First-principles data

HSE06 gives V4TiC4 (I4/m) a theoretical band gap of 0.00 eV.
optPBE-vdW predicts that La2MgO6Sn (R-3, no. 148) has a volume of 13.3 Å³/atom.
DD-PBE0 predicts that Ga3AlN4 (Amm2) (-1.5% uniaxial strain along [001]) has a theoretical smallest direct gap of 3.676 eV. In experiments on Ga3AlN4 (alloy, P63mc), the band gap is 3.95 eV (film, 106 nm, 300 K, spectroscopic ellipsometry).
MS1 gives BaCaLi2Sb2 (P-3m1, no. 164) an energy of formation of -1.00 eV/atom.
PBEsol gives NiO6SeSr (P312, no. 149) a hole mass (harmonic mean over directions) of 2.782 m_e, a shear modulus (Hill average) of 56.58 GPa, a Young's modulus (Hill average) of 146.1 GPa, an elastic constant C11 of 244.2 GPa and an elastic constant C12 of 98.79 GPa.
r²SCAN gives ordered InP0.5As0.5 (I-42d, no. 122) a mean electron mass of 0.04 m_e.
r²SCAN gives TaWZr8 (P-1, no. 2) a transverse speed of sound in a polycrystal of 2.021 km/s and an elastic Debye temperature of 241.7 K.
rMS-RPBEl predicts that N6Ta4VZr (P-6, no. 174) has an energy of formation of -1.05 eV/atom.